Simulation summary

BeAs in I-4m2
functional: r2SCAN
D_calc: 4.27 g/cm^3
signed distance to the hull of all other phases (positive above): 10 meV/atom
energy of cohesion: 3.52 eV per atom

AgBa2F7 in C2/m
functional: the Bethe-Salpeter equation (on r2SCAN's bands)
S1 exciton binding energy (BSE): 2.402 eV
splitting between the lowest singlet and the lowest bright exciton: 1256 meV
energy spacing from the lowest singlet exciton (S1) to the first nondark one: 1256 meV
total oscillator strength of the lowest bright exciton: 0.36 per nm³
lowest bright exciton oscillator strength for optimally polarised light: 1.1 per nm³
energy of the lowest singlet exciton relative to the lowest triplet: 433.1 meV

Ni2BH in I4/mcm
functional: r2SCAN
volume per atom: 7.0 Å³ per atom

Rh3Ru3Ge8 in I-4, pair: Rh Ru
functional: a learned potential, in random cells that it relaxed and DFT didn't
chemical ordering energy predicted by a machine learning interatomic potential: 0.0 meV/atom

ordered YHg0.5Zn1.5 in P6/mmm
functional: r2SCAN+rVV10
transport spin polarisation Pt (negative for minority spin): 0.0 %
rms electron velocity at the Fermi level: 5.87 10⁵ m/s
ωp,min over all directions: 3.80 eV
ρλ product: 13.6 10⁻¹⁶ Ω m²
resistivity–mean free path product along the most favorable axis: 8.3 10⁻¹⁶ Ω m²
resistivity × electron MFP, worst axis: 20.2 10⁻¹⁶ Ω m²

PbIn in R-3m
functional: r2SCAN
enthalpy of formation: 0.01 eV per atom
expt.: PbIn (alloy, Fm-3m): formation enthalpy = 2.594 kJ/mol (315 K, liquid tin solution calorimetry)

SiAsBr in P2_1/m
functional: HSE06
calculated lowest direct bandgap: 1.45 eV

RbGeBr3 in Pna21
functional: r2SCAN
net magnetic moment μ: 0.00 μ_B/atom

sodium peroxide in P-62m
functional: r2SCAN, of the electrons alone, at long wavelengths
birefringence Δn: 0.166
RI: 1.538

HTeO2F in P2_12_12_1
functional: r2SCAN+D4
calculated Eg: 4.38 eV

vanadium pentoxide in Cc
functional: r2SCAN+rVV10
volume per atom: 12.8 Å³ per atom
expt.: V2O5 (Pmmn): volume = 12.80 Å³/atom (292 K, diffraction)

K2PtI6 in I4/m
functional: r2SCAN+rVV10
volume per atom: 37.0 Å³ per atom
expt.: K2PtI6 (P4/mnc): volume = 37.90 Å³/atom (diffraction)

sodium thioarsenite in P2_13
functional: r2SCAN
ε(0): 9.9

Co3YB2 in P6/mmm, non-spin-polarized
functional: r2SCAN
enthalpy of formation: -0.39 eV per atom

SiOS in Cmc21
functional: r2SCAN+rVV10
ε(0): 5.4

MoSi2P2Te2 in P-6m2
functional: r2SCAN+rVV10
calculated Kane energy EP of the lowest direct interband transition: 0.13 eV

Sr3BaH4I4 in Pmm2
functional: r2SCAN
ε_elec from r2SCAN: 4.16

SnInBr3 in Cmcm
functional: r2SCAN+rVV10 with independent particles and HSE06's gap, where absorption reaches 1 per μm
remark: by direct transitions alone, 0.29 eV above the indirect gap
photon energy at which the absorption coefficient reaches 1 μm⁻¹: 2.53 eV

LiIrS2O8 in C2/m
functional: r2SCAN, of the electrons alone, at long wavelengths
RI: 1.817
birefringence Δn: 0.177

TiP2S6 in R3
functional: r2SCAN, static, by perturbation theory
powder-averaged static SHG coefficient: 25.38 pm/V
maximum static SHG coefficient for parallel polarizations: 36.81 pm/V

LuNa3Sb2F12 in P3
functional: G₀W₀@r2SCAN (with r2SCAN's spin-orbit coupling added)
calculated direct QP gap (G₀W₀+SOC): 7.72 eV
calculated G₀W₀+SOC gap difference Eg(direct) − Eg(fundamental): 0.16 eV

OsReTiSb in P4/nmm
functional: r2SCAN+rVV10
calculated Eg: 0.00 eV

Ni3LiO4 in Pm-3m
functional: a learned potential, quasi-harmonic to first order, on a structure that the potential relaxed and DFT didn't
αL (directional avg., 300 K, ML potential): 11.4 ppm/°C
average linear CTE (300–1000 K, MLIP): 13.4 ppm/°C
Grüneisen parameter γ at 300 K (MLIP): 1.67
αV KT (300 K, ML potential): 6.58 MPa/K
αa(300 K) from a machine-learned interatomic potential: 11.4 ppm/°C
b-axis CTE at 300 K (ML potential): 11.4 ppm/°C

Ga2MgAs2Se2S2 in P-3m1
functional: optB86b-vdW
net magnetic moment μ: 0.00 μ_B/atom